DFT results

WC run on ZrHfGe2Si2 (C2), -2.25% uniaxial strain along [001] finished: density of states N(E) averaged over approximately EF ± 0.2 eV = 0.308 states/eV per atom
PBE run on RuFe3Sn4 (R3) finished: density of states N(E) averaged over approximately EF ± 0.2 eV = 1.010 states/eV per atom, spin polarisation near the Fermi level = -63.63 %, max. atomic spin moment ms = 1.864 μB
WC run on AlW (Cmmm), on the lattice of TiW finished: density of states N(E) averaged over approximately EF ± 0.2 eV = 0.504 states/eV per atom, average electron speed at the Fermi level = 6.438 10⁵ m/s
PBEsol run on B3SbN2As2 (P3m1) finished: density of states N(E) averaged over approximately EF ± 0.2 eV = 0.156 states/eV per atom
PBEsol run on HfMoB4 (Pmmm) finished: density of states N(E) averaged over approximately EF ± 0.2 eV = 0.356 states/eV per atom
PBE run on Zr2RuPtNi2Si4 (C222) finished: density of states N(E) averaged over approximately EF ± 0.2 eV = 0.500 states/eV per atom
PBEsol run on AuMnSi (F-43m) finished: density of states N(E) averaged over approximately EF ± 0.2 eV = 0.202 states/eV per atom, average electron speed at the Fermi level = 9.795 10⁵ m/s, spin polarisation near the Fermi level = 97.52 %, max. atomic spin moment ms = 3.741 μB
PBEsol run on Pr2O2Se (P-3m1) finished: density of states N(E) averaged over approximately EF ± 0.2 eV = 2.607 states/eV per atom, spin polarisation near the Fermi level = 100 %, max. atomic spin moment ms = 1.825 μB
PBEsol run on YNbCoAu (Amm2), -1.5% uniaxial strain along [001] finished: density of states N(E) averaged over approximately EF ± 0.2 eV = 0.544 states/eV per atom, average electron speed at the Fermi level = 3.354 10⁵ m/s, energy relative to the unstrained structure = 0.730 meV atom⁻¹, uniaxial normal stress (compression negative) = -0.743 GPa
r²SCAN run on Rb2PbCuBr6 (Fm-3m), on the lattice of Cs2PbCuBr6 (remark: doubtful) finished: density of states N(E) averaged over approximately EF ± 0.2 eV = 0.224 states/eV per atom
PBE+D3(BJ) run on Hf2SSeTe2 (P3m1), on the lattice of Mo2SSeTe2 finished: density of states N(E) averaged over approximately EF ± 0.2 eV = 0.841 states/eV per atom
revPBE run on Cu2GePSb (P4mm) finished: density of states N(E) averaged over approximately EF ± 0.2 eV = 0.329 states/eV per atom
PBEsol run on TiPtSe2Te2, sheet, +2% uniaxial strain along a shortest lattice vector finished: density of states N(E) averaged over approximately EF ± 0.2 eV = 0.307 states/eV per atom, energy relative to the unstrained structure = 1.831 meV atom⁻¹, uniaxial membrane stress (negative in compression) = 0.918 N/m
rev-vdW-DF2 run on Cs2HgPBr6 (P4/mmm) finished: density of states N(E) averaged over approximately EF ± 0.2 eV = 0.130 states/eV per atom
rSCAN run on Ti2NbTaSi4 (Pmmm), +0.8% biaxial strain in the (010) plane (remark: doubtful: the k-mesh, or the interpolation on it, may be too coarse) finished: density of states N(E) averaged over approximately EF ± 0.2 eV = 0.471 states/eV per atom
PBE+D3(BJ) run on HgPBr (Cm), +1.5% biaxial strain in the (001) plane finished: density of states N(E) averaged over approximately EF ± 0.2 eV = 0.095 states/eV per atom, energy relative to the unstrained structure = 3.371 meV atom⁻¹, average of the two in-plane principal stresses (tension taken as positive) = 1.304 GPa
PBE run on TiMo (Cmmm), +1% uniaxial strain along [010] finished: density of states N(E) averaged over approximately EF ± 0.2 eV = 1.188 states/eV per atom, average electron speed at the Fermi level = 4.439 10⁵ m/s, energy relative to the unstrained structure = 0.605 meV atom⁻¹, uniaxial normal stress (compression negative) = 1.529 GPa
PBEsol run on CoAg (P3m1), no spin finished: density of states N(E) averaged over approximately EF ± 0.2 eV = 1.895 states/eV per atom, average electron speed at the Fermi level = 1.624 10⁵ m/s, energy difference ΔE relative to the calculation started from ferromagnetic (FM) order = 291.0 meV per Co atom
PBE run on KGeSbBr2 (P-6m2), at 1.5 GPa (remark: doubtful: the k-mesh, or the interpolation on it, may be too coarse) finished: density of states N(E) averaged over approximately EF ± 0.2 eV = 1.139 states/eV per atom
RPBE run on Zr6FeTe2 (P-62m) finished: density of states N(E) averaged over approximately EF ± 0.2 eV = 0.852 states/eV per atom
PBEsol run on Fe6CoPd (Amm2), +1.5% shear strain between [100] and [010] finished: density of states N(E) averaged over approximately EF ± 0.2 eV = 0.766 states/eV per atom, spin polarisation near the Fermi level = -53.41 %, max. atomic spin moment ms = 2.712 μB, energy relative to the unstrained structure = 1.092 meV atom⁻¹, shear stress τ = 1.987 GPa
PBE run on RbMnTe2 (I-4m2), +1% biaxial strain in the (100) plane finished: density of states N(E) averaged over approximately EF ± 0.2 eV = 0.427 states/eV per atom, average electron speed at the Fermi level = 3.671 10⁵ m/s, spin polarisation near the Fermi level = 100 %, max. atomic spin moment ms = 3.774 μB, energy relative to the unstrained structure = 0.516 meV atom⁻¹, average of the two in-plane principal stresses (tension taken as positive) = 0.363 GPa
LDA run on TiMoSe2S2 (P-6m2), -1% biaxial strain in the (0001) plane finished: density of states N(E) averaged over approximately EF ± 0.2 eV = 0.259 states/eV per atom
PBE run on W3Ag (P2/m), +1% biaxial strain in the (001) plane, other dimensions held finished: density of states N(E) averaged over approximately EF ± 0.2 eV = 0.660 states/eV per atom, energy relative to the unstrained structure = 5.610 meV atom⁻¹, average of the two in-plane principal stresses (tension taken as positive) = 5.518 GPa
TPSS run on Cd2CrO4 (I4/mmm) finished: density of states N(E) averaged over approximately EF ± 0.2 eV = 0.320 states/eV per atom, spin polarisation near the Fermi level = 94.71 %, max. atomic spin moment ms = 1.860 μB
PBE run on Mo2P3F3 (Cmmm), at 6 GPa finished: density of states N(E) averaged over approximately EF ± 0.2 eV = 0.377 states/eV per atom
PBEsol run on infinite-layer CaCoO2 (P4/mmm), -1% uniaxial strain along [100] finished: density of states N(E) averaged over approximately EF ± 0.2 eV = 0.733 states/eV per atom, average electron speed at the Fermi level = 2.842 10⁵ m/s, spin polarisation near the Fermi level = -73.76 %, max. atomic spin moment ms = 1.718 μB, energy relative to the unstrained structure = 0.664 meV atom⁻¹, uniaxial normal stress (compression negative) = -2.128 GPa
PBEsol run on Ni2AuAg (Pmm2), -3% uniaxial strain along [100] finished: density of states N(E) averaged over approximately EF ± 0.2 eV = 1.170 states/eV per atom, average electron speed at the Fermi level = 2.379 10⁵ m/s, spin polarisation near the Fermi level = -54.82 %, max. atomic spin moment ms = 0.319 μB, energy relative to the unstrained structure = 7.138 meV atom⁻¹, uniaxial normal stress (compression negative) = -5.952 GPa
PBEsol run on FeCo6Pt (P4/mmm), -1.5% biaxial strain in the (110) plane finished: density of states N(E) averaged over approximately EF ± 0.2 eV = 1.176 states/eV per atom, spin polarisation near the Fermi level = -58.60 %, max. atomic spin moment ms = 2.502 μB, energy relative to the unstrained structure = 7.911 meV atom⁻¹, average of the two in-plane principal stresses (tension taken as positive) = -7.110 GPa
LDA run on fcc Ni finished: density of states N(E) averaged over approximately EF ± 0.2 eV = 1.618 states/eV per atom, average electron speed at the Fermi level = 2.943 10⁵ m/s, spin polarisation near the Fermi level = -79.15 %, max. atomic spin moment ms = 0.612 μB; vs experimental value: ordered moment = 0.6 μB (for Ni, reduced to saturation at 0 K)
PBE run on Mo5As4 (I4/m) finished: density of states N(E) averaged over approximately EF ± 0.2 eV = 0.470 states/eV per atom
rev-vdW-DF2 run on Al2Pb (I4/mmm) (remark: doubtful: it relaxed to a cell whose proportions differ from the given one's by over 8%) finished: density of states N(E) averaged over approximately EF ± 0.2 eV = 0.481 states/eV per atom, average electron speed at the Fermi level = 11.40 10⁵ m/s, GH = 4.69 GPa, E_Hill = 13.58 GPa, c11 = 46.05 GPa, c12 = 38.33 GPa